First-principles data

Compound  Symmetry  Case  Theory  Remark  Result  lab value
Al2ScYO6  Imm2, No. 44  -  optB86b-vdW  -  hole eff. mass (directional harmonic avg.) 1.160 mₑ  -
TiSSe  -  As substituting for S in a sheet, 1 in 12  DFT (PBEsol)  -  vacuum work function 5.58 eV  -
Co3Rh2Ru  P3m1, No. 156  substitutional nickel on the cobalt site (NiCo) (next to 9 Co and 3 Ru), 16.7% Ni substitution  DFT (LDA)  -  average DOS within approximately ±0.4 eV of the Fermi level 1.556 states/eV per atom; DOS spin polarization near E_F -6.93 %; total spin magnetic moment of the cell 5.332 μB; maximum site-projected spin moment 1.785 μB  -
Cd4S3Se  P-43m  -  DFT (PBE)  -  computed widest band gap in the vicinity of the Fermi level 0.834 eV; computed energy separation between the highest filled and lowest empty states 0.834 eV  -
LaSr(11-20) surface  P-6m2, No. 187  5.8 Å thick  PET-MAD-S 1.6 (machine-learned potential)  -  surface energy γ 0.57 J/m²  -
ordered W0.5Mo0.5N  P-3m1, No. 164  substitutional vanadium on the tungsten site, 1/9 substitution  DFT (PBEsol)  -  substitution energy -1.81 eV  -
γ-HAlO2  Cmc21, No. 36  sheet, N = 2 layers  HSE06@PBE  -  computed band gap E_g 6.05 eV  -
Zn6SeS2Te3  P31m, No. 157  -  DFT (PBE)  -  electron effective mass m* 0.10 mₑ  -
Al5Rh  Amm2, No. 38  -  AM05  -  average DOS within approximately ±0.4 eV of the Fermi level 0.383 states/eV per atom  -
NiMgF4  Cmmm, No. 65  -  hybrid DFT (HSE06)  -  maximum site-projected spin moment 1.796 μB  -
AgAlO2  P63/mmc  -  PW91  doubtful: it includes the strain energy of another functional's geometry  ΔH_f -2.06 eV atom⁻¹  -
ordered Mg0.5Zn0.5O  R3m, No. 160  neutral oxygen monovacancy (VO) (next to 3 Mg and 1 Zn), 28-atom supercell, referenced to the pure elements  DFT (PBEsol)  -  defect formation energy 5.32 eV  -
bcc Fe  Im-3m  (001) surface, 5.7 Å film  DFT (LDA)  doubtful: it includes the strain energy of another functional's geometry  surface energy γ 3.46 J/m²  Fe (δ, Im-3m): mean surface energy = 1.91 J/m² (at melting point, in argon, zero creep)
Sr3CrN3  P63/m  (0001) surface, 7.9 Å film  DFT (r2SCAN)  doubtful: it includes the strain energy of another functional's geometry  surface energy γ 0.76 J/m²  -
CdZnO2  Pmm2  neutral Zn vacancy, under +1% of biaxial strain in the (100) plane (on the ordered crystal's own axes), 32-atom cell  DFT (LDA)  doubtful: the moment doesn't fit the electron count, so bands are partly filled on this k-mesh  total spin magnetic moment of the cell 1.724 μB; maximum site-projected spin moment 0.238 μB  -
Ge4Si3C  P3m1, No. 156  neutral germanium on the silicon site (GeSi) (site 3 of 3), 32-atom supercell, referenced to the pure elements  PET-OMat-S (machine-learned potential)  -  defect formation energy 0.05 eV  -
ReSTe  P63mc, No. 186  sheet, N = 3 layers  PBE+D3(BJ)  doubtful  vacuum work function 3.78 eV  -
ordered ThSi0.5Ge0.5O4  I-4m2, No. 119  -  revTPSS  -  mean atomic volume 14.0 Å3/atom  -
gamma-AlLiO2  -  substitutional tin on the aluminum site (SnAl), 1/8 substitution  DFT (PBEsol)  -  substitution energy 5.83 eV  -
CaZn3Cu2  Cmmm  -  DFT (LDA)  -  mean atomic volume 15.0 Å3/atom  -
CoMnV2Sb2  R3m, No. 160  -  PET-OMat-S (machine-learned potential)  -  incompressibility 119 GPa  -
Si4GeC3  P-43m, No. 215  -  PBE+D2  -  ΔH_f 0.17 eV atom⁻¹  -
ordered Ge0.75Sn0.25(11-20) surface  P3m1, No. 156  6.2 Å film with H-terminated surfaces  WC  -  electron affinity χ 3.04 eV  -
LiMnVO4  Cmcm  -  DFT (PBEsol)  not the ground state  unit cell dimension a 5.711 Å; b-axis length 8.540 Å; c 6.264 Å; crystal density 3.844 g/cm3; average nearest-neighbour interatomic distance 1.799 Å; mean interatomic distance between manganese and its 6 nearest neighbouring atoms 2.117 Å  a = 5.764, b = 8.742, c = 6.363 Å (297 K, diffraction, on the paper's own axes)
PtPdCl4  Pc, No. 7  sheet, N = 2 layers  PBE+D3(BJ)  -  electron affinity χ 5.23 eV  -
SnHfSr2O6  I4/m, No. 87  -  DFT (PBEsol)  -  ΔH_f -2.94 eV atom⁻¹  -
D03 AlFe3  -  neutral aluminum monovacancy (VAl), Fe-rich environment, 32 atoms per supercell  DFT (PBEsol)  -  defect formation energy 2.02 eV  -
Bi2YLi3(10-10) surface  P-3m1, No. 164  16.1 Å thick  DFT (PBE)  -  average nearest-neighbour interatomic distance 2.857 Å; geometric slab thickness excluding atomic radii 15.14 Å; minimum atomic pair distance r_min 2.749 Å  -
NaLiS2  C2/m  (010) surface, 4.6 Å film  DFT (PBE)  -  electron affinity χ 3.29 eV  -
SiC  P-6m2  sheet, 3 layers  DFT (r2SCAN)  -  computed band gap E_g 2.30 eV  bulk SiC (α, P63mc): band gap = 3.03 eV (0 K, indirect)
PtSnS4  P2/m, No. 10  -  HSE06@PBE  -  computed min. direct gap 1.661 eV  -
half-Heusler NiHfSi(1 1 0) surface  -  4.0 Å thick  rev-vdW-DF2  -  computed min. direct gap 0.238 eV  -